DFT results

wurtzite GaN (P63mc, no. 186) by HSE → formation energy -0.56 eV/atom [experiment: formation enthalpy = -100 kJ/mol]
K2B4O7 (P-1, no. 2) by revPBE+D3 → lattice constant a 6.524 Å, lattice constant b 9.684 Å, lattice constant c 10.491 Å, cell angle α 89.41 degrees, cell angle β 77.06 degrees, cell angle γ 78.81 degrees
L21 Pd2HfIn by rVV10 → magnetic moment 0.00 μB/atom
anosovite-type Ta3N5 by PBE+D3 → volume 12.8 Å³/atom [experiment: volume = 12.73 Å³/atom (diffraction)]
GdPd (Cmcm, no. 63) by HSEsol → magnetic moment 3.67 μB/atom
SrIn2O4 (Pnma) by B3LYP → calculated least direct gap 3.67 eV [experiment: band gap = 3.6 eV (tunnel structure)]
MnBr2 (P-3m1, no. 164) by DFT-LDA → spin moment of Mn 4.22 μB [experiment: ordered moment = 5 μB (trigonal, for Mn, 1.35 K)]
CuFeSe2 (P-42m, no. 111) by optB86b-vdW → volume 20.3 Å³/atom [experiment: CuFeSe2 (P-42c): volume = 21.12 Å³/atom (diffraction)]
corundum-type Mg4Ta2O9 by revPBE+D3 → lattice constant a 5.170 Å, lattice constant c 14.028 Å [experiment: a = 5.161, c = 14.043 Å]
Bi2Ge3O9 (P63/m, no. 176) by B3LYP → calculated band gap 4.98 eV
δ-NaAsSe2 by GGA-PBEsol → lattice constant a 5.742 Å, lattice constant b 24.208 Å, lattice constant c 11.761 Å [experiment: a = 5.83, b = 24.27, c = 11.82 Å (diffraction, on the paper's own axes)]
In4Se3 (Pnnm, no. 58) by HSE → Debye temperature 175 K [experiment: Debye temperature = 198 K (from elastic constants, ultrasonic pulse-echo)]
Pr3Ga3Ge2O10S3 (P-62c, no. 190) by revPBE → volume 16.5 Å³/atom
tetragonal SrWO4 by HSE06+D3 (remark: the highest of several in any direction) → LO phonon at Γ 931 cm⁻¹
rock-salt MnO (Fm-3m, no. 225) by vdW-DF-cx → volume 10.5 Å³/atom [experiment: volume = 10.98 Å³/atom (diffraction)]
B2 ScIr by GGA-PBEsol → lattice constant a 3.189 Å [experiment: a = 3.205 Å (CsCl type)]
L10 FePt by BEEF-vdW → magnetic moment 1.69 μB/atom [experiment: net moment = 1.7 μB/atom]
RbPb2Br5 (I4/mcm, no. 140), on the r2SCAN+rVV10 structure by G0W0 from PBE → calculated band gap 4.52 eV [experiment: optical gap = 3.36 eV (tetragonal (NH4)Pb2Br5 type, powder, 300 K, diffuse reflectance UV-Vis)]
ZrS3 (P21/m, no. 11) by revPBE+D3 (remark: the highest polar mode's) → TO phonon at Γ 507 cm⁻¹
klockmannite CuSe (P63/mmc) by optB86b-vdW → formation energy -0.10 eV/atom [experiment: formation enthalpy = -39.5 kJ/mol (α, 298.15 K, direct synthesis calorimetry)]
orthorhombic Sb2S3 by r2SCAN, corrected for spin-orbit coupling → formation energy -0.29 eV/atom [experiment: formation enthalpy = -35.7 kcal/mol, or -0.31 eV/atom (291 K)]
cubic Laves phase YIr2 by r2SCAN0 → lattice constant a 7.495 Å [experiment: a = 7.524 Å (diffraction)]
zinc-blende InP (F-43m, no. 216) by r2SCAN+rVV10 (remark: without LO-TO splitting) → highest zone-center phonon 300 cm-1 [experiment: highest zone-centre phonon = 308.2 cm⁻¹ (zincblende, 4.2 K, quoted from earlier work)]
K4Nb6O17 (Pna21) by MS2 (remark: without LO-TO splitting) → highest zone-center phonon 914 cm-1